Computed values

Hg3CrO6 (mercury chromium oxide) (R3m) | r2SCAN+rVV10 | ΔH_f -1.0 eV per atom
Na3Ga3W2O12 (sodium gallium tungsten oxide) (Ia-3d) | r²SCAN | ΔH_f -2.2 eV per atom
SrPd2Bi2 intermetallic (I4/mmm) | GGA-PBEsol | ΔH_f -0.5 eV per atom
MgZn3Al4B4O16 (Pm) | r²SCAN | ΔH_f -2.7 eV per atom
K15In7Ir8O30 (potassium indium iridium oxide) (C2/m) | r²SCAN | ΔH_f -1.4 eV per atom
Fe3Se7 (iron selenide) (P2_1/c), without spin polarization | r2SCAN+rVV10 | ΔH_f -0.3 eV per atom
ZnSn5(PO4)6 (R3) | r²SCAN | ΔH_f -2.1 eV per atom
NiCr2O7 (P21) | r2SCAN+U | ΔH_f -1.5 eV per atom
Rb4Y2CdHfO8 (Cmce) | r2SCAN+rVV10 | ΔH_f -2.7 eV per atom
RhCuGa2 intermetallic (P2_1) | r2SCAN+rVV10 | ΔH_f -0.4 eV per atom
CsCl-type TiRu | r²SCAN | ΔH_f -0.8 eV per atom; vs measured: formation enthalpy = -154 kJ/mol (by calorimetry)
LaBiO3 (C2/m) | r2SCAN+U | ΔH_f -2.6 eV per atom
Zr2NF2 (P-3m1) | r²SCAN | ΔH_f -2.7 eV per atom
Sc2WAl3 intermetallic (Cmcm) | r²SCAN | ΔH_f -0.4 eV per atom
zinc pyrophosphate (Zn2P2O7) (C2/c) | r²SCAN | ΔH_f -2.2 eV per atom; vs measured: formation enthalpy = -600 kcal/mol (single crystal, 298.15 K)
Bi4MgS7 (bismuth magnesium sulfide) (Cm) | r2SCAN+rVV10 | ΔH_f -0.6 eV per atom
silicon carbide (SiC) (Pbca) | HSE | ΔH_f -0.2 eV per atom; vs measured: SiC (phase not stated): formation enthalpy = -15 kcal/mol (298 K)
CdZn7As8O28 (P1) | GGA-PBEsol | ΔH_f -1.3 eV per atom
ScAlHf2N2 (P63/mmc) | r²SCAN | ΔH_f -1.5 eV per atom
VNi12Si3 (Im-3m) | GGA-PBEsol | ΔH_f -0.5 eV per atom
In14Ga13Sb2P27 (R3) | r2SCANh | ΔH_f -0.4 eV per atom
PrC12Br2 (Fmmm) | r2SCAN+rVV10 | ΔH_f -0.4 eV per atom
SrCa2Ti2O7 (strontium calcium titanium oxide) (Cmc2_1) | r²SCAN | ΔH_f -3.4 eV per atom
CaCo2Si2 (Pnma) | r²SCAN | ΔH_f -0.3 eV per atom
Rb2Ba5Hf2O8 (rubidium barium hafnium oxide) (I4mm) | r2SCAN+rVV10 | ΔH_f -2.8 eV per atom
V3Ni10Cu5Pb2 intermetallic (P-4m2) | r²SCAN | ΔH_f -0.1 eV per atom
InGa6Sb29 (indium gallium antimonide) (P3m1) | r2SCAN+rVV10 | ΔH_f 0.0 eV per atom
Mg2HfTe4 (P4122) | r2SCAN+rVV10 | ΔH_f -0.9 eV per atom
BaSc31Se32 (barium scandium selenide) (P4/mmm) | r²SCAN | ΔH_f -1.8 eV per atom
Ta3Co2Si (tantalum cobalt silicide) (Fd-3m) | r²SCAN | ΔH_f -0.4 eV per atom
Pt10As3Te17 (P-1) | r²SCAN | ΔH_f -0.4 eV per atom
WOs3Ir3 intermetallic (P6_3/m) | r²SCAN | ΔH_f -0.2 eV per atom